With r2SCAN, we obtain for CdZn3SeTe3 (Amm2) (+1% biaxial strain in the (010) plane) an atomic volume of 29 Å³ per atom.
Calculations on Pb₃Zn₂Se₂Te₃ (Cm, No. 8) with PBEsol yield an atomic volume of 31 Å³ per atom.
Calculations on ordered ZnSe₀.₅Te₀.₅ (P4/mmm, No. 123) with PBEsol yield an atomic volume of 21 Å³ per atom.
With SG4, we obtain for Pb3Hg5S6Se2 (P3m1) an atomic volume of 29 Å³ per atom.
Calculations on SiS2 (P6322) with HSE06 yield an atomic volume of 28 Å³ per atom. In experiments on SiS2 (I-42d), the volume is 21.34 Å³/atom (diffraction).
With PBEsol, we obtain for BeCu₂GeSeS₃ (Cm, No. 8) an atomic volume of 18 Å³ per atom.
With rVV10, we obtain for PtSBr2 (P21/m) an atomic volume of 25 Å³ per atom.
Calculations on MoNbCu₃Al₃ (P4mm, No. 99) with r2SCAN yield an atomic volume of 14 Å³ per atom.
With optB88-vdW, we obtain for Rb2YSbTe4 (P2/m) an atomic volume of 38 Å³ per atom.
Calculations on MnCoAl4 (P4/mmm) with PBEsol yield an atomic volume of 13 Å³ per atom.
Calculations on TaS2 (Cm) with r2SCAN+D3(BJ) yield an atomic volume of 19 Å³ per atom. Measurements on TaS2 (Fmm2) find a volume of 35.06 Å³/atom (diffraction).
Calculations on Ba₃SiO (Imma, No. 74) with WC yield an atomic volume of 30 Å³ per atom.
Calculations on MgLa₃Y₂ (P4/mmm, No. 123) with r2SCAN (remark: doubtful: it relaxed to a cell whose proportions differ from the given one's by over 8%) yield an atomic volume of 34 Å³ per atom.
Calculations on TaPd2 (Immm) with LDA yield an atomic volume of 15 Å³ per atom. As measured, it has a volume of 15.36 Å³/atom (diffraction).
Calculations on Sn₂PtS₃Se₃ (P3m1, No. 156) (uniaxial [0001] strain of -2.4%) with r2SCAN+D3(BJ) yield an atomic volume of 23 Å³ per atom.
Calculations on Cd₆Te₅Se (P31m, No. 157) with r2SCAN yield an atomic volume of 34 Å³ per atom.
Calculations on Zr₃C₂Si (P6₃/mmc, No. 194) with HSE03 yield an atomic volume of 15 Å³ per atom.
With r2SCAN, we obtain for NaAlSi (P6̄m2, No. 187) an atomic volume of 24 Å³ per atom. Experimentally, NaAlSi (P4/nmm) has a volume of 21.03 Å³/atom (diffraction).
Calculations on tetragonal AgInSe₂ with OFR2 yield an atomic volume of 27 Å³ per atom. In experiments on it, the volume is 27.27 Å³/atom (diffraction).
Calculations on SnSi₅C₆ (P3m1, No. 156) ((0001)-plane biaxial strain: -2.4%) with r2SCAN yield an atomic volume of 11 Å³ per atom.
With r2SCAN, we obtain for Ga₃AlAs₂Sb₂ (Pmm2, No. 25) an atomic volume of 26 Å³ per atom.
With PET-OMat-S (machine-learned potential), we obtain for Na₄SiCN₄ (C2/m, No. 12) (remark: doubtful: the cell isn't fully relaxed) an atomic volume of 15 Å³ per atom.
With PBEsol, we obtain for PbBiF5 (C2/c) an atomic volume of 21 Å³ per atom.
Calculations on TiIrCu₄ (F4̄3m, No. 216) with r2SCAN-L yield an atomic volume of 13 Å³ per atom.